| Crystal | Symmetry | Case | experimental value | Theory | Remark | Result |
|---|---|---|---|---|---|---|
| TiZrBa2O6 | P4/mmm | pressure: 8 GPa | - | r2SCAN | - | volume 13.2 Å³ per atom |
| NiAl4 | C2/m | at 10 GPa | - | PET-OMat-S (machine-learned potential) | - | volume 13.5 Å³ per atom |
| lanthanum yttrium oxide | P3m1 | +0.75% uniaxial deformation along [0001] | - | PBE | doubtful | hole mass (harmonic mean over directions) 1.172 m_e |
| ZrS2 | - | sheet | - | PBEsol | - | ionization potential 6.46 eV |
| tetragonal SRO | I4/mcm | under biaxial strain of -2.4% in the (001) plane | unstrained SrRuO3 (perovskite): saturation moment per atom = 0.32 μB (approximate, ground state) | PBE | - | net magnetic moment 0.36 μB per atom |
| rock-salt erbium antimonide | - | under biaxial strain of +1% in the (111) plane | unstrained ErSb (Fm-3m): ordered moment = 7 μB (powder, for Er, neutron diffraction) | RPBE | - | density of states within about 0.2 eV of the Fermi level 4.097 states/eV per atom; mean Fermi velocity 0.637 10⁵ m/s; spin polarisation near the Fermi level -93.25 %; largest spin moment on one atom 2.697 μB |
| AlGaIn2N4 | I-4 | under biaxial strain of +1.5% in the (001) plane | - | PBE+D3 | - | volume 13.5 Å³ per atom |
| β-lutetium pyrosilicate | - | - | - | rev-vdW-DF2 | - | mean electron effective mass 0.47 electron masses |
| Ti3TaSi3Ge | Pmm2 | - | - | MACE-MPA-0 (machine-learned potential) | without LO-TO splitting | highest zone-center phonon frequency 369 cm⁻¹ |
| CoTi | Pm-3m | pressure: 4 GPa | - | RPBE | - | mean Fermi velocity 3.563 10⁵ m/s |
| GaCuSSe | Pmm2 | under biaxial strain of +2% in the (001) plane | - | PET-OMAD-S+D3(BJ) (machine-learned potential) | - | volume 19.4 Å³ per atom |
| MnP-type iron arsenide | Pnma | shear strain of +2.4% between the [001] and [100] directions | unstrained FeAs (MnP type, Pnma): ordered moment = 0.5 μB (for Fe, double-helical magnetic order) | PBE | - | largest spin moment on one atom 1.152 μB; energy relative to the unstrained cell 2.559 meV/atom; shear stress 2.514 GPa |
| NiCo3Si4 | R3 | under biaxial strain of +1% in the (11-20) plane | - | GFN1-xTB (tight binding) | - | energy relative to the unstrained cell 1.609 meV/atom; mean in-plane stress, positive in tension 2.103 GPa |
| Al2PAs | R3m | under biaxial strain of +2% in the (0001) plane | - | r2SCAN+D3(BJ) | - | energy relative to the unstrained cell 9.725 meV/atom; mean in-plane stress, positive in tension 3.581 GPa |
| TiTaCSi | R3m | - | - | PBEsol | - | density of states within about 0.2 eV of the Fermi level 0.566 states/eV per atom; mean Fermi velocity 4.534 10⁵ m/s |
| Sc2O2Se | I4/mmm | - | - | SevenNet-0 (machine-learned potential) | - | lowest optical phonon at the zone centre (negative if imaginary) -45.36 cm⁻¹ |